| formula | symmetry | system | theory | result | expt. |
|---|---|---|---|---|---|
| MgZn3Te4 (magnesium zinc telluride) | No. 156 | - | sX-LDA | calculated minimum direct band gap 1.965 eV | MgZn3Te4 (alloy, F-43m): band gap = 2.4 eV (UV-vis-NIR transmittance) |
| CsTaP2O8 | No. 12 | Si-on-P substitution, on 1 of 6 sublattice sites | DD-RSH-CAM | calculated energy of the lowest unoccupied state relative to the highest occupied state 6.095 eV; total magnetization of the cell 1 μ_B; largest local magnetic moment (spin contribution) 0.774 μ_B | - |
| Th2S2SeH2 | No. 166 | nanosheet, 2 monolayers | r²SCAN+D3(BJ) | hole eff. mass (directional harmonic avg.) 1.010 mₑ | - |
| Mg6TiO8 | Fm-3m | Ga substituting for Mg, 4.17% Ga | HSE06 | calculated widest DOS gap near the Fermi level EF 4.367 eV; calculated energy of the lowest unoccupied state relative to the highest occupied state 0.135 eV; total magnetization of the cell 1 μ_B; largest local magnetic moment (spin contribution) 0.363 μ_B | - |